Calculated properties

In7As3Sb4 (space group R3m), Sn at the Sb position (site 4 of 4), x_Sn = 8.33% by LDA (remark: doubtful) => total magnetic moment per cell 0.000 μ_B, highest spin magnetic moment among all atomic sites 0.000 μ_B
angelellite (Fe4As2O11) by PBEsol (remark: not the ground state; doubtful: the moment doesn't fit the electron count, so bands are partly filled on this k-mesh) => density of states within about 0.4 eV of the Fermi energy 0.477 states/eV per atom, spin polarisation of the electronic states near the Fermi level -49.44 %, highest spin magnetic moment among all atomic sites 3.785 μ_B [measured: ordered moment = 4.37 μB (for Fe, neutron powder diffraction)]
Sc4Au3Ge (space group R-3m), neutral missing Au atom (next to 6 Au and 8 Sc), 32-atom supercell, elemental reference states by r²SCAN+SOC (remark: doubtful: it includes the strain energy of another functional's geometry) => defect formation energy 2.1 eV
Ag3Cu (space group P4/mmm), (110) surface, slab thickness = 6.0 Å by HSE06 (remark: doubtful) => density of states within about 0.2 eV of the Fermi energy 0.352 states/eV per atom
Cs2CaI3Cl (space group Immm) by WC => formation enthalpy -2.1 eV per atom
CdZn2Se3 (space group I-4m2), Al at the Cd position, substitution level 1/5 by SevenNet-0+D3(BJ) (machine-learned potential) => substitution energy -0.7 eV
Ru2SnPb3 (space group Fmm2) by PBEsol => formation enthalpy 0.1 eV per atom
MgZnAl4O8 (space group R3m), N substituting for O (next to 2 Al, 1 Mg and 1 Zn), 1 in 16 by PBEsol => total magnetic moment per cell 1 μ_B, highest spin magnetic moment among all atomic sites 0.428 μ_B
FrSeO2F (space group P2_1/m), (010) surface, slab thickness = 16.5 Å by r²SCAN (remark: doubtful: the cell isn't fully relaxed) => surface energy per unit area 0.2 J/m^2
SnSi13 (space group Imm2), neutral Sn self-interstitial, 28-atom simulation cell by r²SCAN => maximum change in position of a host atom 1.715 Å
W4Mo3 (space group R3m), (11-20) surface, 8.9 Å film by r²SCAN => electron work function 4.8 eV
Y2Fe3Al (space group R-3m), Zr at the Y position, substitution level 1/8 by PBEsol => a 5.104 Å, lattice parameter c 12.56 Å, average distance from the impurity site to the 16 nearest atoms 2.995 Å, change in cell volume per atom -1.413 %